Calculated properties

## In₄GaAlAs₆ in Cm, P = 2 GPa
r²SCAN results
cell parameter a: 18.23 Å
lattice parameter b: 4.170 Å
c: 8.339 Å
mass per unit volume: 5.413 g/cc
⟨d_NN⟩: 2.532 Å
shortest center-to-vertex distance in the In coordination polyhedron: 2.597 Å

## ZrAs2 in Pnma, +3% biaxial strain in the (100) plane
GGA-PBE results
cell parameter a: 6.715 Å
lattice parameter b: 3.830 Å
c: 9.400 Å
mass per unit volume: 6.624 g/cc
⟨d_NN⟩: 2.779 Å
shortest center-to-vertex distance in the As coordination polyhedron: 2.638 Å
lab value: ZrAs2 (Pnma): a = 6.801, b = 3.689, c = 9.027 Å (diffraction, on the paper's own axes)